DFT results

corundum-type Ti2O3 (R-3c) by BEEF-vdW -> spin moment of Ti 0.00 μB
orthorhombic EuF<sub>3</sub> by HSEsol -> formation energy -3.94 eV per atom [observed: formation enthalpy = -1584 kJ/mol]
LuMnO3 (P63cm) by r2SCANh -> net magnetic moment 0.27 μB per atom
ScAu (Pm-3m) by HSE06+D3 -> volume 18.5 Å³ per atom [observed: volume = 19.14 Å³/atom (diffraction)]
Cr<sub>2</sub>CdS<sub>4</sub> thiospinel by r2SCAN+D4 -> spin moment of Cr 2.79 μB [observed: ordered moment = 3 μB (normal cubic spinel, single crystal, for Cr, 2 K, SQUID magnetometry)]
cotunnite-type ThS<sub>2</sub> by LDA -> calculated least direct gap 0.65 eV
monoclinic CdBi<sub>2</sub>S<sub>4</sub> (C2/m) by r2SCANh -> calculated least direct gap 2.40 eV
2H-SnS2 (P-3m1) by HSE06, corrected for spin-orbit coupling -> calculated least direct gap 2.78 eV [observed: smallest direct gap = 2.88 eV (CdI2 type, single crystal, forbidden direct transitions, optical absorption)]
green phase BaCuO5Sm2 by BLYP -> electronic permittivity 6.34
A15 V<sub>3</sub>Si by vdW-DF3-opt2 -> net magnetic moment 0.00 μB per atom
strontium hexaferrite (Fe<sub>12</sub>SrO<sub>19</sub>) by B3LYP -> formation energy -1.89 eV per atom
KF (Fm-3m) by PBE+D3 -> calculated band gap 6.18 eV [observed: band gap = 10.8 eV]
tetragonal FeBaSi<sub>4</sub>O<sub>10</sub> (P4/ncc) by LDA, Reuss's bound, as under hydrostatic pressure -> bulk modulus 89 GPa [observed: bulk modulus = 62 GPa (gillespite I (tetragonal), single crystal, isothermal, static compression)]
jacobsite (Fe<sub>2</sub>MnO<sub>4</sub>) by PBE+U -> elastic constant C33 202 GPa, elastic constant C44 76.3 GPa, elastic constant C66 76.3 GPa
tetragonal SnCoCu<sub>2</sub>S<sub>4</sub> (I-42m) by BEEF-vdW -> volume 20.2 Å³ per atom [observed: volume = 19.63 Å³/atom (diffraction)]
orthorhombic CaH<sub>2</sub> by HSEsol -> calculated least direct gap 4.75 eV
monoclinic CdK<sub>3</sub>B<sub>5</sub>O<sub>10</sub> (P2<sub>1</sub>/c), on the r2SCAN structure by TASK -> calculated least direct gap 6.28 eV
CsCdAuS2 (Cmme) by PBE+D3 -> volume 27.8 Å³ per atom [observed: volume = 27.93 Å³/atom (diffraction)]
AlV<sub>2</sub>C MAX phase (P6<sub>3</sub>/mmc) by rVV10 -> formation energy -0.46 eV per atom [observed: formation enthalpy = -188.3 kJ/mol (298 K, from measured equilibrium temperature)]
cubic Cu<sub>3</sub>Pt (Pm-3m) by r2SCAN+rVV10, corrected for spin-orbit coupling -> formation energy -0.14 eV per atom [observed: formation enthalpy = -43.2 kJ/mol]
chalcopyrite CuGaTe2 (I-42d) by r2SCAN -> elastic constant C44 37.3 GPa, elastic constant C66 37.9 GPa
AgCs<sub>2</sub>SbCl<sub>6</sub> double perovskite by HSEsol -> formation energy -1.41 eV per atom
modified-fluorite RuO<sub>2</sub> by HSEsol -> isotropic shear modulus 163 GPa, isotropic Young's modulus 419 GPa, isotropic Poisson's ratio 0.283, elastic constant C11 484 GPa, elastic constant C12 241 GPa, elastic constant C13 241 GPa
MgO by RPBE -> TO phonon at Γ 346 cm⁻¹ [observed: zone-centre TO phonon = 398 cm⁻¹ (300 K, absorption spectra)]
scheelite GdLiF<sub>4</sub> by BLYP (remark: of the electrons alone, at long wavelengths) -> refractive index 1.54, birefringence 0.0437
vacancy-ordered double perovskite Rb<sub>2</sub>TeBr<sub>6</sub> by BLYP -> volume 41.9 Å³ per atom
monoclinic Mo<sub>3</sub>Al<sub>2</sub>O<sub>12</sub> by BLYP -> formation energy -2.52 eV per atom
tetragonal rutile SnO<sub>2</sub> by LAK -> longitudinal speed of sound 7.03 km/s, transverse speed of sound 3.84 km/s, Debye temperature 539 K [observed: longitudinal speed of sound = 7.02 km/s (rutile), transverse speed of sound = 3.809 km/s (single crystal, Voigt-Reuss-Hill average of ultrasonic elastic constants), Debye temperature = 570 K]
delafossite CuInO2 (R-3m) by optB88-vdW -> volume 14.1 Å³ per atom [observed: volume = 13.60 Å³/atom (diffraction)]
monoclinic Na<sub>2</sub>B<sub>8</sub>O<sub>13</sub> (P2<sub>1</sub>/c) by vdW-DF3-opt2 -> formation energy -2.53 eV per atom [observed: formation enthalpy = -5902.8 kJ/mol (298 K)]
orthorhombic LaFeO3 (Pnma) by PBE+D3 (remark: in its own antiferromagnetic order) -> net magnetic moment 0.00 μB per atom [observed: saturation moment per atom = 0.0088 μB (orthorhombic perovskite, single crystal, in a saturating field, weak ferromagnetic moment of canted antiferromagnet, bulk)]
rhombohedral Th<sub>3</sub>N<sub>4</sub> (R-3m) by r2SCAN0 -> calculated band gap 3.36 eV [observed: band gap = 1.7 eV]